C8H6F3N5O2 (P-1): calculated and measured properties

Volume. Calculations give 10.08 Å³/atom with r2SCAN+rVV10. Experiment gives 11.22 Å³/atom (298 K, diffraction).